Calculated properties

With PBE, we obtain for InAlO3 in P63/mmc (+2% biaxial strain in the (10-10) plane) a computed electronic band gap of 2.01 eV. With RPBE, we obtain for Fe$_2$BSb in P2$_1$, no. 4 (+2.25% biaxial strain in the (001) plane) a computed electronic band gap of 0.00 eV. With PBEsol, we obtain for tantalum niobium oxide (TaNbO$_5$) in Pm, no. 6 (-1.5% uniaxial strain along [100]) a computed electronic band gap of 1.48 eV. With HSE06, we obtain for La2O3 in P6/mmm (started as P321) a computed electronic band gap of 2.83 eV. In the lab, La2O3 (P-3m1) shows a band gap of 6.0 eV. Calculations on InGaSeTe in R3m, no. 160 (+0.5% biaxial strain in the (0001) plane) with B3LYP (remark: doubtful: the step to a band edge, which was taken from another method's bands, may not hold here) yield a computed electronic band gap of 0.35 eV. With r²SCAN+D3(BJ), we obtain for InTe (indium(II) telluride) in C2/m, no. 12 (-1.5% biaxial strain in the (001) plane) a computed electronic band gap of 0.38 eV. Measurements on unstrained InTe (I4/mcm) find a band gap of 0.22 eV (polycrystal, optical absorption). With SCAN, we obtain for CuAu-ordered GaAlN$_2$ (+1% biaxial strain in the (001) plane) a computed electronic band gap of 3.27 eV. Calculations on Cd3SeTe2 in P3m1 (-2.4% uniaxial strain along [0001]) with HSE06@PBE yield a computed electronic band gap of 1.13 eV. Calculations on niobium tin telluride (NbSnTe$_4$) in P3m1, no. 156 (on the lattice of VSnTe4) with PBE+D3(BJ) yield a computed electronic band gap of 0.00 eV. With HSE06, we obtain for Ga$_4$P$_3$As in P-4m2, no. 115 a computed electronic band gap of 2.11 eV. Experimentally, GaP0.75As0.25 (alloy, F-43m) has a band gap of 2.12 eV (300 K, indirect, single-crystal epitaxial film, optical measurement). With LDA (VWN), we obtain for Bi$_2$O$_2$Se (bismuth oxyselenide) in I4/mmm, no. 139 (-1.5% uniaxial strain along [001]) a computed electronic band gap of 0.24 eV. Calculations on ZnSnAsSb in R3m (+2% uniaxial strain along [1-100], other dimensions held) with PBE yield a computed electronic band gap of 0.00 eV. Calculations on H2HgGeO4 in Pmc21 (on the lattice of H2HgSiO4) with SCAN (remark: doubtful: a control may not isolate what it is meant to, or may not be quite as described) yield a computed electronic band gap of 0.87 eV. With PBE0, we obtain for lithium gold copper antimonide (Li$_4$AuCuSb$_2$) in R3m, no. 160 (+1% biaxial strain in the (0001) plane) a computed electronic band gap of 1.13 eV. With PBEsol, we obtain for scandium indium nitride (ScInN$_2$) in Pm, no. 6 (+3% uniaxial strain along [100], other dimensions held) a computed electronic band gap of 1.29 eV. Calculations on Cd4SnSiO8 in I-4 with r²SCAN yield a computed electronic band gap of 1.50 eV. Calculations on barium strontium tin oxide (Ba$_2$SrSn$_3$O$_9$) in P-3m1, no. 164 with PBEsol yield a computed electronic band gap of 0.48 eV. With HSEsol, we obtain for Ge$_2$SbBiTe$_5$ in P3m1, no. 156 (remark: doubtful: the gap is so narrow that the bands may be crossed or inverted) a computed electronic band gap of 0.08 eV. Calculations on SnGeSiS$_6$ in Cc, no. 9 with HSE06@PBE yield a computed electronic band gap of 2.80 eV. Calculations on ordered Ba0.5Sr0.5HfO3 in #25 with r²SCAN yield a computed electronic band gap of 4.23 eV. Calculations on RbSrLaTeO$_6$ in F-43m, no. 216 (+1.6% biaxial strain in the (111) plane) with BLYP (remark: doubtful: the cells may differ in a second way, such as a distortion that only some of them made, so their differences needn't come from the stated change) yield a computed electronic band gap of 2.89 eV. With HSE06@PBE, we obtain for magnesium zinc oxide (MgZn$_2$O$_3$) in Cmc2$_1$, no. 36 (+4.5% shear strain between [010] and [100]) a computed electronic band gap of 3.53 eV. As measured, MgZn2O3 (alloy, P63mc) has a band gap of 3.99 eV (film, optical transmission). Calculations on a freestanding sheet of GeBi$_2$Te$_4$ with HSE06@PBE yield a computed electronic band gap of 0.82 eV. With PBE0@PBE, we obtain for a sheet of AuHO2 (-0.75% uniaxial strain along a shortest lattice vector) a computed electronic band gap of 3.85 eV. Calculations on rock-salt ZnO in Fm-3m (+3% biaxial strain in the (001) plane) with LDA yield a computed electronic band gap of 1.01 eV. Experiment gives unstrained ZnO (hexagonal) a band gap of 3.3 eV (4 K, direct). With HSE06@PBE, we obtain for gallium indium oxide (GaInO$_3$) in R3c, no. 161 (-1.5% biaxial strain in the (0001) plane) a computed electronic band gap of 3.14 eV. Experiment gives unstrained GaInO3 (β-Ga2O3 type, C2/m) a band gap of 3.3 eV (approximate). Calculations on rutile hafnium dioxide with TASK yield a computed electronic band gap of 5.52 eV. In the lab, HfO2 (phase not stated) shows a band gap of 6.0 eV (gate dielectric). With PBEsol, we obtain for Mg$_6$LaPt intermetallic in Amm2, no. 38 (at 1.5 GPa) a computed electronic band gap of 0.00 eV. With HSE06, we obtain for a freestanding sheet of SnPt$_2$TeS$_2$Se$_3$ a computed electronic band gap of 1.76 eV. With LDA, we obtain for GaAl intermetallic in C2/m, no. 12 a computed electronic band gap of 0.00 eV. Calculations on cubic perovskite cesium tin tribromide (+0.8% biaxial strain in the (001) plane) with PBE+D3(BJ) yield a computed electronic band gap of 0.37 eV. With PBE+D3, we obtain for In$_4$N$_3$As in P3m1, no. 156 a computed electronic band gap of 0.00 eV.